How well do first-principles methods describe Er2Al3Si2 (C2/m)?

Volume
- calculated, r2SCAN: 18.48 Å³/atom
- lab: 18.46 Å³/atom (diffraction)